2H-MoSe2 [P6_3/mmc, no. 194] / r2SCAN+rVV10 / molybdenum phonon band centre: 233 cm-1 / selenium phonon band centre: 190 cm-1
As1 Ge1 Na1 O5 [C2/c, no. 15] / r2SCAN / sodium phonon band centre: 201 cm-1 / germanium phonon band centre: 268 cm-1 / arsenic phonon band centre: 340 cm-1 / oxygen phonon band centre: 484 cm-1
F7 K1 Ni2 Rb2 [I4/mmm, no. 139] / r2SCAN+U / rubidium phonon band centre: 97 cm-1 / potassium phonon band centre: 133 cm-1 / nickel phonon band centre: 235 cm-1 / fluorine phonon band centre: 259 cm-1
Al2 S4 Te1 [I4/m, no. 87] / r2SCAN / aluminum phonon band centre: 321 cm-1 / tellurium phonon band centre: 92 cm-1 / sulfur phonon band centre: 249 cm-1
LaIn2 [Imma] / r2SCAN / lanthanum phonon band centre: 91 cm-1 / indium phonon band centre: 97 cm-1
Cr1 Mn1 O3 [P-1, no. 2] / r2SCAN+U / manganese phonon band centre: 273 cm-1 / chromium phonon band centre: 310 cm-1 / oxygen phonon band centre: 465 cm-1
half-Heusler VFeSb / r2SCAN / vanadium phonon band centre: 204 cm-1 / iron phonon band centre: 227 cm-1 / antimony phonon band centre: 153 cm-1
modified-fluorite RuO2 / r2SCAN / DOS-weighted average phonon frequency ωav: 424 cm-1 / Debye temperature from the mean phonon frequency: 814 K / width of the largest phonon bandgap: 26 cm-1 / vibrational energy at 0 K: 78.9 meV/atom / gravimetric heat capacity at constant volume (298 K): 0.395 kJ/(kg K) [expt.: RuO2 (P42/mnm): Debye temperature 587 K (single crystal, calorimetric, T^3 term of specific heat)]
CaZr(AsO4)2 [I-4m2] / r2SCAN / calcium phonon band centre: 268 cm-1 / zirconium phonon band centre: 209 cm-1 / arsenic phonon band centre: 338 cm-1 / oxygen phonon band centre: 464 cm-1
Ba3 Mo1 O9 Sn2 [C2/m, no. 12] / r2SCAN+U / barium phonon band centre: 110 cm-1 / tin phonon band centre: 220 cm-1 / molybdenum phonon band centre: 245 cm-1 / oxygen phonon band centre: 377 cm-1
As4 Cd2 Ge1 Sn1 [I-4, no. 82] / r2SCAN+rVV10 / DOS-weighted average phonon frequency ωav: 151 cm-1 / Debye temperature from the mean phonon frequency: 289 K / width of the largest phonon bandgap: 18 cm-1 / vibrational energy at 0 K: 28.0 meV/atom / gravimetric heat capacity at constant volume (298 K): 0.264 kJ/(kg K)
Al1 Cu1 Fe1 O4 [P4_122, no. 91] / r2SCAN+U / copper phonon band centre: 158 cm-1 / iron phonon band centre: 250 cm-1 / aluminum phonon band centre: 406 cm-1 / oxygen phonon band centre: 460 cm-1
BaZnMnSe3 [Cmcm] / r2SCAN+rVV10 / barium phonon band centre: 81 cm-1 / zinc phonon band centre: 148 cm-1 / manganese phonon band centre: 116 cm-1 / selenium phonon band centre: 130 cm-1
Cd3 S1 Se2 [Cc, no. 9] / r2SCAN+rVV10 / cadmium phonon band centre: 99 cm-1 / selenium phonon band centre: 150 cm-1 / sulfur phonon band centre: 247 cm-1
Cr1 Ga1 Ge1 O6 [P4_2nm, no. 102] / r2SCAN+U / DOS-weighted average phonon frequency ωav: 413 cm-1 / Debye temperature from the mean phonon frequency: 792 K / width of the largest phonon bandgap: 0 cm-1 / vibrational energy at 0 K: 76.7 meV/atom / gravimetric heat capacity at constant volume (298 K): 0.552 kJ/(kg K)
O6 Rh1 Sr4 [R-3c, no. 167] / r2SCAN / DOS-weighted average phonon frequency ωav: 273 cm-1 / Debye temperature from the mean phonon frequency: 523 K / width of the largest phonon bandgap: 11 cm-1 / vibrational energy at 0 K: 50.7 meV/atom / gravimetric heat capacity at constant volume (298 K): 0.423 kJ/(kg K)
Ra3 S5 Ti1 [I4/mcm, no. 140] / r2SCAN+rVV10 / radium phonon band centre: 64 cm-1 / titanium phonon band centre: 304 cm-1 / sulfur phonon band centre: 197 cm-1
Ge2 N6 Sr5 [C2/c, no. 15] / r2SCAN / strontium phonon band centre: 130 cm-1 / germanium phonon band centre: 261 cm-1 / nitrogen phonon band centre: 430 cm-1
Cd2ZrF8·6H2O [C2/c, no. 15] / r2SCAN+rVV10 / cadmium phonon band centre: 123 cm-1 / zirconium phonon band centre: 247 cm-1 / oxygen phonon band centre: 425 cm-1 / hydrogen phonon band centre: 1699 cm-1 / fluorine phonon band centre: 282 cm-1
half-Heusler GdPdBi / r2SCAN+rVV10 / gadolinium phonon band centre: 109 cm-1 / palladium phonon band centre: 113 cm-1 / bismuth phonon band centre: 94 cm-1
Ge1 Mn1 Se3 [P2_1/m, no. 11] / r2SCAN+rVV10 / manganese phonon band centre: 192 cm-1 / germanium phonon band centre: 138 cm-1 / selenium phonon band centre: 127 cm-1
Al1 Cu2 In1 S3 Se1 [P1, no. 1] / r2SCAN / copper phonon band centre: 110 cm-1 / indium phonon band centre: 125 cm-1 / aluminum phonon band centre: 318 cm-1 / selenium phonon band centre: 161 cm-1 / sulfur phonon band centre: 271 cm-1
skutterudite CoAs3 [Im-3] / r2SCAN / cobalt phonon band centre: 269 cm-1 / arsenic phonon band centre: 198 cm-1
Ni4 P2 Zr1 [P4_2/mnm, no. 136] / r2SCAN / zirconium phonon band centre: 158 cm-1 / nickel phonon band centre: 201 cm-1 / phosphorus phonon band centre: 326 cm-1